Simulation summary

Al2PAs in R3m, rhombohedral was studied in PBEsol, where its formation energy per atom equals -0.50 eV/atom. sodium hexafluoroantimonate in Fm-3m, cubic (uniaxial strain ∥ [110]: +0.8%) was studied in PBE (remark: doubtful), where its hole effective mass (harmonic mean over directions) equals 5.315 m_e. Within PBE, CoPd2Au2Cu in Pm, monoclinic (+1% (001) biaxial strain) is found to have a cell parameter a of 4.967 Å, a unit-cell parameter b of 2.823 Å, a unit-cell parameter c of 6.567 Å, a mass density of 13.15 g/cm3, an average nearest-neighbor distance of 2.623 Å and a shortest bond length from Pd to its first coordination sphere of 2.567 Å. Zn4SeTe3 in Pm, monoclinic was studied in LDA, where its electron band mass equals 0.08 m_e. Hg4Se3Te in P3m1, trigonal was studied in SevenNet-0 (machine-learned potential), where its Hill-averaged shear modulus GH equals 7.44 GPa, its Young's modulus E in the Hill approximation equals 20.98 GPa, its single-crystal elastic constant C11 equals 47.78 GPa, its single-crystal elastic constant C12 equals 36.32 GPa, its single-crystal elastic constant C13 equals 31.46 GPa and its single-crystal elastic constant C33 equals 58.33 GPa. Within HSE06, MgZnSSe in R3m, rhombohedral (lattice fixed to that of MgCdSSe) is found to have a calculated band gap Eg of 1.46 eV. Within PBEsol, MoCo3 in Pm-3m, cubic is found to have a density of states N(E) averaged over approximately EF ± 0.2 eV of 0.856 states/eV per atom, an average band velocity magnitude at EF of 2.391 10⁵ m/s, a spin polarization near the Fermi level of -4.09 % and a largest local spin magnetic moment μ_spin of 0.204 μ_B. Within PBE+D3(BJ), MgCu2 in I4/mmm (+1.5% uniaxial strain along [100]) (remark: doubtful) is found to have a ΔE vs. the undeformed cell of -0.477 meV atom⁻¹. Al2AsSb in R3m, rhombohedral (+1.5% (0001) biaxial strain) was studied in r2SCAN, where its cell volume per atom equals 26.7 Å3/atom. A sheet of molybdenum trisulfide (uniaxially strained by -0.75% along a shortest lattice vector) was studied in HSE06 (remark: doubtful: the cells may differ in a second way, such as a distortion that only some of them made, so their differences needn't come from the stated change), where its calculated minimum vertical band gap equals 2.259 eV. AgCuF4 in P21/c, monoclinic was studied in PBE+D3(BJ), where its cell volume per atom equals 13.2 Å3/atom. vanadium pentoxide in I4/mmm, tetragonal (pressurized to 1.5 GPa) was studied in SevenNet-l3i5 (machine-learned potential), where its cell volume per atom equals 16.0 Å3/atom. Experiment gives V2O5 (Pmmn) at ambient pressure a volume of 12.80 Å³/atom (292 K, diffraction). Within PBE0, Cd2Sn4S3Se3 in P2/m (on the lattice of Pb2Sn4S3Se3) is found to have a calculated minimum vertical band gap of 1.206 eV. Within MACE-MPA-0 (machine-learned potential), TiTaAgCu2 in I4mm, tetragonal is found to have a cell volume per atom of 15.3 Å3/atom. Within PET-MAD-S 1.6 (machine-learned potential), Rb3TiF7 in P4/mbm is found to have a formation energy per atom of -3.44 eV/atom. Li2NF in P-6m2, hexagonal (pressurized to 15 GPa) was studied in revPBE, where its density of states N(E) averaged over approximately EF ± 0.2 eV equals 0.091 states/eV per atom. zirconium titanate in Pmma, orthorhombic (-4.5% (001) biaxial strain) was studied in r2SCAN, where its ΔE vs. the undeformed cell equals 46.11 meV atom⁻¹ and its average in-plane stress (tensile positive) equals -12.64 GPa. Within PBE, CaCd2Sb2 in P-3m1, trigonal (lattice fixed to that of CaMn2Sb2) is found to have a lowest ω_opt(Γ) (< 0 if imaginary) of 60.00 cm^-1. Within r2SCAN, hexagonal tungsten trioxide in P6/mmm, hexagonal is found to have a Hill-averaged shear modulus GH of 121.2 GPa, a Young's modulus E in the Hill approximation of 300.9 GPa, a single-crystal elastic constant C11 of 403.1 GPa, a single-crystal elastic constant C12 of 96.83 GPa and a single-crystal elastic constant C13 of 36.71 GPa. LuNi4P2 in P42/mnm, tetragonal was studied in PBE, where its formation energy per atom equals -0.84 eV/atom. KScZr2O6 in Pmm2, orthorhombic was studied in PBE, where its formation energy per atom equals -3.04 eV/atom. InAlNSb in P3m1 was studied in PET-MAD-S 1.6 (machine-learned potential), where its formation energy per atom equals -0.11 eV/atom. Within PBEsol, stannite Cu2MnSnS4 in I-42m is found to have a magnetization M of 0.61 μ_B/atom. In experiments on it, the saturation moment per atom is 0.5875 μB (in a saturating field, 1.4 K, vibrating-sample magnetometry). Within PBE, FePt2Pd in Pmmm, orthorhombic is found to have a density of states N(E) averaged over approximately EF ± 0.2 eV of 0.883 states/eV per atom, an average band velocity magnitude at EF of 3.830 10⁵ m/s, a spin polarization near the Fermi level of -7.26 % and a largest local spin magnetic moment μ_spin of 3.129 μ_B.